DFT results

Y2NaF7 in R-3m by DFT-r2SCAN -> shear modulus 35 GPa, Young's modulus 89 GPa
Ag2ZnSiO4 in Pc, element: Ag by r2SCAN, harmonic -> lowest optical phonon at Γ (negative if imaginary) by r2SCAN 40 cm⁻¹, highest phonon at Γ without the LO shift by r2SCAN 930 cm⁻¹, lowest phonon among the waves that double the cell (negative if imaginary) by r2SCAN 30 cm⁻¹, most imaginary phonon (negative, or 0 if there is none) by r2SCAN 0 cm⁻¹, top of the phonon spectrum by r2SCAN 956 cm⁻¹, mean phonon frequency by r2SCAN 345 cm⁻¹
double perovskite OsInCa2O6 by Meep, on r2SCAN with the gap of HSE06 -> wire-grid extinction ratio at 193 nm 13.2 dB, wire-grid transmittance at 193 nm 47 %
HfSc2Se4 in C2/m by DFT-r2SCAN -> density 6.20 g/cm³, energy above competing phases 56 meV/atom, cohesive energy 5.25 eV/atom, states at Fermi level 0.38 per eV per atom
chalcopyrite AgGaS2 in I-42d, temperature: 300 by DFT-PBEsol -> lattice thermal conductivity in its best direction at 300 K by the Boltzmann equation in PBEsol 1.42 W/(m K), mean lattice thermal conductivity with one isotope of each element at 300 K by the Boltzmann equation in PBEsol 1.37 W/(m K), share of the heat-carrying phonons' scattering that is by four-phonon collisions at 300 K by the Boltzmann equation in PBEsol 32.4 %, free path beyond which half of the heat is carried at 300 K by the Boltzmann equation in PBEsol 17.2 nm, lattice thermal conductivity along a at 300 K by the Boltzmann equation in PBEsol 1.42 W/(m K), lattice thermal conductivity along b at 300 K by the Boltzmann equation in PBEsol 1.42 W/(m K); vs experimental value: thermal conductivity 1.5 W/(m K) (in the basal plane, 300 K)
Hf4C3 in R-3m by DFT-r2SCAN -> bulk modulus 183 GPa
RhNiB in Pnma, (110) slab, treated as non-magnetic by DFT-r2SCAN -> surface energy 2.4 J/m2
Sc3AsSe2 in P-3m1 by anisotropic Eliashberg theory in r2SCAN -> superconducting temperature by anisotropic Eliashberg theory in r2SCAN 1.4 K
HfAg2Tl2Te4 in C222 by DFT-HSE06 -> calculated band gap 1.7 eV
SnO5S in C2/c by DFT-HSE06 -> calculated band gap 4.9 eV
ZnSc2N in P6_3/mmc by DFT-PBEsol -> shear modulus 41 GPa, Young's modulus 109 GPa
Mg3Nb6O11 in P-3m1, gap: own, wavelength: 532, pitch: 239, height: 266 by r2SCAN, with independent particles -> film's refractive index n at 532 nm 3.77, film's extinction coefficient k at 532 nm 1.53
NaV3O8 in P21/m by r2SCAN+rVV10 -> energy of formation -2.5 eV/atom
LaYO2(O2) in Cm by DD-RSH-CAM with spin-orbit coupling -> calculated band gap 6.9 eV
La3SbSe2 in Immm, wavelength: 633, thickness: 10 by DFT-PBEsol -> redness a* -2, yellowness b* -1, chroma C* 2, share of sunlight that a flat surface absorbs 58 %, transmittance of daylight through a film 10 nm thick 50 %, width of the hyperbolic range of photon energy 0.00 eV
Ni2B in Pnma, (210) slab, treated as non-magnetic by DFT-r2SCAN -> surface energy 2.2 J/m2
Nb5Ti2 in C2/m by DFT-r2SCAN -> density 7.49 g/cm³, energy above competing phases 27 meV/atom, cohesive energy 5.91 eV/atom, states at Fermi level 1.53 per eV per atom
RhTi3S6 in R-3 by DFT-r2SCAN -> net moment 0.0 μB/atom
SnTi2O6 in P-31m by r2SCAN+rVV10 -> energy of formation -2.9 eV/atom
MnBaTe2 in Pnma by time-dependent r2SCAN -> main peak of electron energy loss by TDDFT 13.4 eV
Rb4In2S5 in P-1 by r2SCAN+rVV10 -> density 3.55 g/cm³, energy above competing phases 1 meV/atom, cohesive energy 3.42 eV/atom
Ga2Mg2Te5 in P-3m1 by DFT-HSE06 -> calculated least direct gap 0.77 eV
chalcopyrite ZnSiSb2 by DFT-r2SCAN -> net moment 0.0 μB/atom
Al3CuNi4 in Cmmm, spin-orbit: if heavy by DFT-r2SCAN -> logarithmic mean energy of the phonons that couple in r2SCAN, with any correction for spin-orbit coupling 19.5 meV, product of λ and the phonons' mean square energy in r2SCAN, with any correction for spin-orbit coupling 137 meV², depairing current density without defects 0.00 MA/cm²